Calculations on monoclinic aluminium orthoborate (AlBO$_{3}$) [C2/m] with r2SCAN meta-GGA yield a bulk modulus B of 256 GPa. Experiment gives AlBO3 (R-3c) a bulk modulus of 207.2 GPa (synchrotron powder XRD in a diamond anvil cell at room temperature).

Calculations on trirutile-type Al$_{2}$TeO$_{6}$ with r2SCAN meta-GGA yield a bulk modulus B of 228 GPa.

Calculations on orthorhombic LiHgGaTe3 [C222_1, no. 20] with r²SCAN+rVV10 yield a bulk modulus B of 35 GPa.

Calculations on monoclinic MgTaVCoIr$_{2}$Sb$_{3}$ [Cm] with r2SCAN meta-GGA yield a bulk modulus B of 156 GPa.

Calculations on monoclinic Pd$_{3}$Ga$_{2}$O$_{9}$ [C2/m] with r2SCAN meta-GGA yield a bulk modulus B of 58 GPa.

With r2SCAN meta-GGA, we obtain for triclinic TlBaLaSi$_{3}$O$_{9}$ [P-1] a bulk modulus B of 67 GPa.

With r2SCAN meta-GGA, we obtain for monoclinic Ga$_{11}$SiO$_{18}$ [Cm] a bulk modulus B of 172 GPa.

With r²SCAN+rVV10, we obtain for rhombohedral W$_{4}$Se$_{5}$S$_{3}$ [R3m] a bulk modulus B of 54 GPa.

Calculations on monoclinic Cs$_{2}$TlCuO$_{2}$ [C2/c] with r²SCAN+U yield a bulk modulus B of 23 GPa.

Calculations on Sc2ZrC4 [P4/mmm] with r2SCAN meta-GGA yield a bulk modulus B of 169 GPa.

Calculations on hexagonal actinium phosphide (AcP) [P6$_{3}$/mmc] with r2SCAN meta-GGA yield a bulk modulus B of 68 GPa.

With r2SCAN meta-GGA, we obtain for monoclinic hafnium titanate (HfTiO$_{4}$) [C2/c] a bulk modulus B of 233 GPa. As measured, HfTiO4 (columbite-type (alpha-PbO2), disordered cations, Pbcn) has a bulk modulus of 147 GPa (ceramic, 300 K, high-pressure x-ray diffraction).

Calculations on cubic VW$_{3}$ [Fm-3m] with DFT (PBEsol) yield a bulk modulus B of 296 GPa.

Calculations on CaPt3O7 [R-3] with r2SCAN meta-GGA yield a bulk modulus B of 89 GPa.

Calculations on trigonal Cu$_{3}$Ga$_{3}$Al [P-3m1] with DFT (PBEsol) yield a bulk modulus B of 102 GPa.

Calculations on rhombohedral Ti$_{5}$HgB$_{8}$ [R-3m] with r2SCAN meta-GGA yield a bulk modulus B of 212 GPa.